First-principles data

Within PBE, NiIrZnSi (space group F-43m) (pressurized to 6 GPa) is found to have a computed band gap Eg of 0.0 eV.
Within revPBE, WMn2Sn (space group Fm-3m) (remark: doubtful) is found to have a DOS within ~0.2 eV of EF of 0.308 states/eV per atom.
Sr3ZrTi2O9 (space group P-3m1) (+3% uniaxial strain along [0001], other dimensions held) was studied in LDA, where its conduction-band effective mass equals 0.55 mₑ.
Within MACE-MPA-0 (machine-learned potential), Ni2InSb (space group P2_1) (pressurized to 8 GPa) is found to have a volume per atom of 16 Å³/atom.
Experiment gives Ga2AlN3 (alloy, P63mc) a band gap of 4.09 eV (film, photoluminescence peak). Ga2AlN3 (space group Immm) (+1% uniaxial strain along [001], other dimensions held) was studied in HSE06@PBE, where its computed smallest valence-to-conduction band gap at the same k-point equals 2.465 eV.
Within PET-OMat-S (machine-learned potential), Nb2CN (space group Imma) (+0.5% uniaxial strain along [100]) is found to have a volume per atom of 11 Å³/atom.
Within PBEsol, MgZn2O3 (space group P3m1) is found to have a ΔEf of -1.9 eV per atom.
An ultrathin sheet of GeSc2Te4 was studied in PBEsol, where its a-axis length equals 4.098 Å, its average nearest-neighbor distance ⟨dNN⟩ equals 2.861 Å, its z_max − z_min of the atomic positions equals 10.28 Å, its shortest Te–neighbor distance in the first coordination shell equals 2.810 Å and its longest Te–neighbour distance in the first coordination sphere equals 3.032 Å.
Al3PAs2 (space group Imm2) (at the lattice parameters of Ga3PAs2) was studied in HSE06, where its computed smallest valence-to-conduction band gap at the same k-point equals 2.257 eV.
Ag3Cu2NiSn2 (space group Amm2) (-1.5% (010) biaxial strain) was studied in PBEsol, where its volume per atom equals 16 Å³/atom.
Within r2SCAN+D3(BJ), ordered MoS0.5SeTe0.5 (space group P2_1/m) ((001) plane strained biaxially by +2.4%, remaining dimensions unchanged) is found to have an orientationally averaged effective hole mass (harmonic average) of 0.961 mₑ, a strain energy of 15.21 meV per atom and a ⟨σ∥⟩ (tension positive) of 4.680 GPa.
LaH2F (space group P6/mmm) (+2% uniaxial strain along [11-20]) was studied in HSE06@PBE, where its computed band gap Eg equals 3.1 eV.
Within rSCAN, RuNbO4 (space group Cmmm) is found to have a DOS within ~0.2 eV of EF of 0.387 states/eV per atom, a near-EF spin polarization of -68.61 % and a largest single-site spin moment (m_max) of 1.011 Bohr magnetons.
Within PET-OMat-S (machine-learned potential), ordered HgS0.6Se0.4 (space group I-4m2) is found to have a volume per atom of 28 Å³/atom.
Within HSE06, ordered In0.75Ga0.25Te0.5Se0.5 (space group C2) (ε_[001] = -2.4%, uniaxial) is found to have a computed band gap Eg of 0.7 eV.
low cristobalite (SiO2) (ε_[110] = +2%, uniaxial) was studied in PBE, where its strain energy equals 0.832 meV per atom and its uniaxial normal stress (compression negative) equals 1.141 GPa.
Within PBEsol, PbSiGe2 (space group P3m1) ((0001) plane strained biaxially by +3%, remaining dimensions unchanged) is found to have an average nearest-neighbor distance ⟨dNN⟩ of 2.538 Å, a shortest Si–neighbor distance in the first coordination shell of 2.422 Å and a longest Si–neighbour distance in the first coordination sphere of 2.714 Å.
A sheet of Zn3NiBr8 was studied in HSE06, where its ionisation energy equals 7.7 eV.
PbSi3C4 (space group P3m1) (uniaxially strained by +1.5% along [11-20], zero transverse strain) was studied in PBE, where its strain energy equals 3.008 meV per atom and its uniaxial normal stress (compression negative) equals 5.131 GPa.
Within PBE, Hf3Zr2TiN6 (space group C2/m) (ε_[001] = +1.2%, uniaxial) is found to have a DOS within ~0.4 eV of EF of 0.332 states/eV per atom.
Within PBE, Hf2NiGa8 (space group P4/mmm) is found to have a computed band gap on the k-point mesh, which may exceed the true gap (0 if below 0.1 eV) of 0.00 eV.
Within PBEsol, an ultrathin sheet of AlNbAs2Br2 (strained -1.6% along both in-plane axes) is found to have a strain energy of 3.237 meV per atom and a mean normal membrane stress (tension positive) of -0.790 N/m.
As measured, Y2MnNiO6 (P21/c) has a saturation moment per atom of 0.497 μB (polycrystal, 5 K, magnetization up to 5 T). Within PBE+U, Y2MnNiO6 (space group P2_1/c) is found to have a total magnetic moment per atom of 0.5 μB per atom.
Al3P2As (space group Imm2) was studied in LDA, where its lowest q = 0 optical phonon frequency ν_opt (minus sign if imaginary) equals 107.0 cm^-1 and its average ε∞ equals 8.712.